## iron cobalt germanide (Fe8Co11Ge4) in P-42m
r²SCAN results
theoretical E_gap: 0.00 eV

## Cu8HgCd15In7BS32 in P1
r2SCANh results
theoretical E_gap: 1.28 eV

## inverse spinel nickel manganite in P4_122
r2SCAN+U results
theoretical E_gap: 1.15 eV

## Pr2TeF4 in R-3m
r2SCAN+rVV10 results
remark: 4f levels left out
theoretical E_gap: 2.90 eV

## CaLa2SiO6 in Cmc2_1
HSE06 results
theoretical E_gap: 5.57 eV

## OsTe16S7O56 in Pm
HSE06 results
theoretical E_gap: 2.25 eV

## scandium tungsten nitride (Sc2W3N6) in P6_3/mcm
r²SCAN results
theoretical E_gap: 0.24 eV

## Be2GaPN4 in Pnma
HSE06 results
theoretical E_gap: 6.35 eV

## KHf2S4 in P21/m
r²SCAN results
theoretical E_gap: 0.00 eV

## ScAlB2O6 in C2/c
HSE06 results
theoretical E_gap: 6.44 eV

## Zn5TeS6 in P42/mmc
HSE06 results
theoretical E_gap: 0.48 eV

## TaSi4N7 in F-43m
r²SCAN results
theoretical E_gap: 2.17 eV

## beryllium gallium aluminum oxide (BeGaAlO4) in Pnma
HSE06 results
theoretical E_gap: 6.52 eV

## potassium bismuth chloride (K3BiCl6) in P2_1/c
HSEsol results
theoretical E_gap: 5.12 eV

## PtSn4 in Ccce
r²SCAN results
theoretical E_gap: 0.00 eV
lab value: band gap 0 eV (orthorhombic PtSn4 type, metallic, no gap)

## lithium calcium copper oxide (LiCa3Cu12O16) in Fm-3
HSE06 results
theoretical E_gap: 0.00 eV

## Ca3YbLu2Nb2O12 in P1
r²SCAN results
theoretical E_gap: 0.36 eV

## cesium zinc telluride (Cs2Zn5Te6) in P-4m2
r2SCAN+rVV10 results
theoretical E_gap: 1.26 eV

## Li2Ga2GeS6 in Fdd2
HSE06 results
theoretical E_gap: 3.77 eV
lab value: band gap 3.65 eV

## CsHfAsS in P2_1/m
HSE06 results
theoretical E_gap: 0.72 eV

## Sr5O2(AsO3)(AsO4) in P1
HSEsol results
theoretical E_gap: 4.25 eV

## vanadium oxide (V2O) in P2_1/c, without spin polarization
r²SCAN results
theoretical E_gap: 0.00 eV

## BaCaY2F10 in Cc
HSE06 results
theoretical E_gap: 9.22 eV

## CaGa2SiO6 in P-1
r²SCAN results
theoretical E_gap: 4.26 eV